Calculated properties

We ran PET-OMat-S (machine-learned potential) on Pt₇Cu₃ (space group C2) and found that its volume per atom is 14.7 A^3/atom. We ran MS2 on ZrAl3-type Pd₃Tl (space group I4/mmm) ((110) biaxial strain, ε = +0.5%) and found that its volume per atom is 16.2 A^3/atom. When SiGe (space group P-3m1) is calculated with PBE, the volume per atom is 22.0 A^3/atom. When SnGe₃O₈ (space group C2/m) is calculated with SevenNet-0 (machine-learned potential), the volume per atom is 10.4 A^3/atom. When FeRhAsBi (space group P3m1) is calculated with PET-OMat-S (machine-learned potential) (remark: not the ground state), the volume per atom is 18.7 A^3/atom. We ran PBEsol on PtAg2Cu3 (space group Cm) and found that its volume per atom is 13.9 A^3/atom. When GeSb₂S₂Te₂ (space group Imm2) is calculated with PET-OMat-S (machine-learned potential), the volume per atom is 31.9 A^3/atom. We ran MACE-MPA-0 (machine-learned potential) on Ti₃V₃Al₂C₄ (space group P3m1) and found that its volume per atom is 11.7 A^3/atom. We ran LDA on Sc2SSeTe (space group R3m) and found that its volume per atom is 23.8 A^3/atom. When Ba₂Sc₄HfZrO₁₂ (space group Pm) is calculated with optB88-vdW, the volume per atom is 12.9 A^3/atom. As measured, CsF (Fm-3m) at ambient pressure has a volume of 27.11 Å³/atom (diffraction). We ran r2SCAN+rVV10 on rock-salt cesium fluoride (space group Fm-3m) (at 2 gigapascals) and found that its volume per atom is 24.9 A^3/atom. When HfTiO₄ (hafnium titanate) (space group P2₁/c) is calculated with PBE, the volume per atom is 11.8 A^3/atom. When Sc₂Ni₂SnS (space group R3m) ((0001) biaxial strain, ε = -1%) is calculated with PBEsol, the volume per atom is 16.6 A^3/atom. When Cd₃HgS₄ (space group P3m1) is calculated with PBEsol, the volume per atom is 25.0 A^3/atom. When HfZr₂MoB₈ (space group Pmmm) is calculated with PET-OMat-S (machine-learned potential), the volume per atom is 9.8 A^3/atom. When InFe₂GaO₆ (space group P-3m1) ((10-10) biaxial strain, ε = -0.75%) is calculated with MACE-MPA-0 (machine-learned potential), the volume per atom is 11.6 A^3/atom.